DFT results

formula & symmetry & functional & bulk modulus B [GPa] & measured \\
\hline
TiWMn$_{2}$ & Fm-3m & r2SCAN & 259 & - \\
AgCuFeF$_{6}$ & C2/c & r2SCAN+U & 48 & - \\
La$_{12}$AlSi$_{5}$ & Immm & r2SCAN & 43 & - \\
Ti3RuPd4 & P4/mmm & r2SCAN & 190 & - \\
Sc$_{4}$GeSe$_{3}$ & I4/mmm & r2SCAN & 85 & - \\
Sc3Ni4As4 & Immm & r2SCAN & 139 & - \\
Ca$_{6}$Sb$_{3}$O$_{2}$ & I4/mmm & r2SCAN+rVV10 & 54 & - \\
La$_{4}$RhSe$_{3}$ & Cmmm & r2SCAN+rVV10 & 67 & - \\
Sr2Pd6As3 & P-62m & r2SCAN & 100 & - \\
Mn$_{2}$Ni$_{9}$Zn & P4/mmm & r2SCAN & 190 & - \\
YCrTiO5 & Pbam & r2SCAN+U & 176 & - \\
Ca$_{3}$MgCu$_{3}$ & Cmcm & r2SCAN & 42 & - \\
Cu4Al & I4/m & r2SCAN & 154 & - \\
AgCrHfSe$_{4}$ & Imma & r2SCAN & 69 & - \\
Ba$_{2}$CuZn$_{2}$P$_{3}$ & P6$_{3}$/mmc & r2SCAN & 64 & - \\
ScHfSi$_{4}$ & Amm2 & r2SCAN & 111 & - \\
Al$_8$Cu$_4$Er & I4/mmm & r2SCAN & 115 & - \\
Sr$_{2}$Ag$_{3}$ & Immm & r2SCAN & 41 & - \\
Nd$_{2}$MgRuO$_{6}$ & P2$_{1}$/c & r2SCAN & 168 & - \\
Ti$_{2}$Ni$_{2}$AlSb & I-42d & r2SCAN & 139 & - \\
quartz-type germanium dioxide & - & r2SCAN & 42 & bulk modulus 39.2 GPa (single crystal, high-pressure single-crystal X-ray diffraction) \\
GdZnAsO & P4/nmm & r2SCAN & 81 & - \\
Sr2Pd5P2 & P4/mmm & r2SCAN & 101 & - \\
BaSrGe & Pnma & r2SCAN & 28 & - \\